Calculations on HfZr3C4 (space group Cmmm) with WC yield a DOS near EF (about ±0.2 eV) of 0.150 states/eV per atom. Calculations on LaNi3Rh2 (space group Cmmm) with SG4 yield a DOS near EF (about ±0.2 eV) of 1.054 states/eV per atom. With r2SCAN+rVV10, we obtain for Fe3PbGe2 (iron lead germanide) (space group P-6m2, #187) (cell parameters taken from Fe3Sn2Pb) a DOS near EF (about ±0.2 eV) of 0.598 states/eV per atom, a spin polarization ratio near the Fermi energy of -21.29 % and a largest local magnetic moment (spin contribution) of 2.881 μ_B. Calculations on discandium carbide (space group R-3m, #166) (cell parameters taken from Y2C) with HSEsol yield a DOS near EF (about ±0.2 eV) of 0.738 states/eV per atom and a mean Fermi velocity ⟨vF⟩ of 2.857 10⁵ m/s. Calculations on intermetallic W6PtAg (space group Pm-3, #200) with mBEEF yield a DOS near EF (about ±0.2 eV) of 0.873 states/eV per atom. Calculations on Ca2LaP2 (space group R-3m) with LDA (VWN) yield a DOS near EF (about ±0.2 eV) of 0.390 states/eV per atom. With HSEsol, we obtain for Heusler Co2FeSi (-1.2% uniaxial strain parallel to [001]) a DOS near EF (about ±0.2 eV) of 0.113 states/eV per atom, a spin polarization ratio near the Fermi energy of 100 %, a largest local magnetic moment (spin contribution) of 3.290 μ_B, an elastic strain energy of 1.431 meV per atom and an axial stress under uniaxial loading (tensile positive) of -3.528 GPa. As measured, unstrained Co2FeSi (L2_1 full Heusler, Fm-3m) has an ordered moment of 2.6 μB (for Fe, 300 K, XMCD at L2). Calculations on La2NiSi3 (lanthanum nickel silicide) (space group Pmm2, #25) with r2SCAN+rVV10 yield a DOS near EF (about ±0.2 eV) of 0.426 states/eV per atom. Calculations on thallium(I) selenide (space group P-3m1, #164) with vdW-DF-cx yield a DOS near EF (about ±0.2 eV) of 0.057 states/eV per atom. Calculations on intermetallic HfPt (space group P2_1/m, #11) with DFT (PBEsol) (remark: doubtful: it relaxed to a cell whose proportions differ from the given one's by over 8%) yield a DOS near EF (about ±0.2 eV) of 0.466 states/eV per atom, a mean Fermi velocity ⟨vF⟩ of 4.074 10⁵ m/s, an isotropically averaged Drude plasma energy of 4.007 eV and a ρ0λ averaged over transport directions of 16.89 10⁻¹⁶ Ω m². Calculations on intermetallic Sr2CaAu (space group Amm2, #38) with r2SCAN+SOC yield a DOS near EF (about ±0.2 eV) of 0.675 states/eV per atom and a mean Fermi velocity ⟨vF⟩ of 3.655 10⁵ m/s. Calculations on intermetallic Ti2CuAl3 (space group R-3m, #166) (under biaxial strain of +2.25% in the (11-20) plane) with DFT-LDA yield a DOS near EF (about ±0.2 eV) of 0.985 states/eV per atom, a largest local magnetic moment (spin contribution) of 0.000 μ_B, an elastic strain energy of 13.54 meV per atom and a mean in-plane stress σ∥ (positive = tensile) of 6.455 GPa. With r2SCAN+SOC, we obtain for VNbP2 (vanadium niobium phosphide) (space group Pmc2_1, #26) (cell parameters taken from VWP2) a DOS near EF (about ±0.2 eV) of 0.395 states/eV per atom. Calculations on LaRhP (lanthanum rhodium phosphide) (space group I4_1md, #109) with r2SCAN+rVV10 yield a DOS near EF (about ±0.2 eV) of 0.522 states/eV per atom. With HSE06 hybrid DFT, we obtain for intermetallic Y2NiAg (space group Amm2, #38) a DOS near EF (about ±0.2 eV) of 0.519 states/eV per atom and a mean Fermi velocity ⟨vF⟩ of 5.009 10⁵ m/s. With rVV10, we obtain for Zr3Se4Te2 (space group P3m1, #156) a DOS near EF (about ±0.2 eV) of 0.235 states/eV per atom, a Voigt–Reuss–Hill shear modulus of 19.87 GPa, a Young's modulus (Voigt–Reuss–Hill average) of 49.44 GPa, an elastic stiffness constant C11 of 85.35 GPa, an elastic stiffness constant C12 of 19.47 GPa and an elastic stiffness constant C13 of 13.25 GPa.